1. Sn2Si4C5Ge (Pmm2), at 15 GPa: r2SCAN meta-GGA DOS within ~0.4 eV of E_F 0.079 states/eV per atom
2. WCo2Pt (No. 139), P = 5 GPa: r2SCAN meta-GGA (remark: doubtful) DOS within ~0.4 eV of E_F 0.501 states/eV per atom, largest on-site spin moment 1.814 μB
3. Mn3Sn2 (Pnma), -0.75% biaxial strain in the (001) plane: HSE12 DOS within ~0.4 eV of E_F 0.281 states/eV per atom, spin polarization near E_F -2.13 %, largest on-site spin moment 4.438 μB; vs lab value: unstrained Mn3Sn2 (Pnma): ordered moment 3 μB (powder, for Mn, neutron diffraction at low temperature)
4. TaSi5C6 (No. 115): SCAN DOS within ~0.4 eV of E_F 0.198 states/eV per atom
5. MgMnPd2 (R-3m): HSE06 hybrid DFT DOS within ~0.4 eV of E_F 0.335 states/eV per atom, largest on-site spin moment 4.521 μB
6. VMn3Te8 (No. 166): SCAN+rVV10 DOS within ~0.4 eV of E_F 0.393 states/eV per atom, spin polarization near E_F 60.50 %, largest on-site spin moment 3.577 μB
7. TiMoHfO9 (No. 99): GGA-PBEsol DOS within ~0.4 eV of E_F 0.624 states/eV per atom, spin polarization near E_F -71.04 %, largest on-site spin moment 0.723 μB
8. Zr8C4O (No. 115): r2SCAN-L DOS within ~0.4 eV of E_F 0.514 states/eV per atom
9. YRu3AlSn (P6/mmm): HISS DOS within ~0.4 eV of E_F 0.496 states/eV per atom
10. Sc6Ru4FeCo (P4/mmm), +3% uniaxial strain along [100]: HSE06 hybrid DFT DOS within ~0.4 eV of E_F 0.427 states/eV per atom, spin polarization near E_F -14.43 %, largest on-site spin moment 3.093 μB
11. Al6Te7Se (No. 6), P = 2 GPa: MS2 (remark: doubtful: the average over energy may be far from the value at the Fermi level itself, and can even change the other way) DOS within ~0.4 eV of E_F 0.194 states/eV per atom
12. C10H6As4O4 (No. 69), +1.2% biaxial strain parallel to (001): rev-vdW-DF2 DOS within ~0.4 eV of E_F 0.060 states/eV per atom